When BaYTe₂ (R3̄m) is calculated with LDA, the formation energy is -1.62 eV/atom.
We ran rVV10 on RaIn₂Br₆ (R3) and found that its formation energy is -1.40 eV/atom.
We ran PET-OMat-S (machine-learned potential) on BaNiIn (P6̄m2) and found that its formation energy is -0.15 eV/atom.
We ran r2SCAN+rVV10 on NaH₂N (P4̄2₁m) (remark: doubtful: it includes the strain energy of another functional's geometry) and found that its formation energy is -0.46 eV/atom. In experiments on NaH2N (Fddd), the formation enthalpy is -124 kJ/mol (at 298 K, from a table of selected values).
When RbNiH (Cmcm) is calculated with LDA (remark: doubtful: it includes the strain energy of another functional's geometry), the formation energy is 0.06 eV/atom.
When TaNiCu₄ (F4̄3m) is calculated with MS1, the formation energy is 0.03 eV/atom.
When Li₅NCl₂ (R3̄m) is calculated with r2SCAN, the formation energy is -1.30 eV/atom.
We ran r2SCAN on HgZn₂S₃ (Imm2) and found that its formation energy is -0.73 eV/atom.
We ran LDA on V8MoWAl2 (I4/mmm) (remark: doubtful: it includes the strain energy of another functional's geometry) and found that its formation energy is -0.10 eV/atom.
When TiZr2N3 (P63/mmc) is calculated with r2SCAN, the formation energy is -1.75 eV/atom.
When In₂Ga₅Sb₄As₃ (Cm) is calculated with PET-OMAD-S (machine-learned potential), the formation energy is -0.16 eV/atom.
We ran PBEsol on Pd2AuIn (P4/mmm) and found that its formation energy is -0.45 eV/atom.
When KNaGe₂H₆ (Pm) is calculated with r2SCAN+D3(BJ) (remark: doubtful: it includes the strain energy of another functional's geometry), the formation energy is -0.13 eV/atom.
When RuPtAgAl (F4̄3m) is calculated with TM, the formation energy is -0.14 eV/atom.
When Hf2ZrSe4S2 (Cm) is calculated with vdW-DF2 (remark: doubtful: it includes the strain energy of another functional's geometry), the formation energy is -1.47 eV/atom.
When LiLa2TaS4O2 (P1) is calculated with BLYP, the formation energy is -2.31 eV/atom.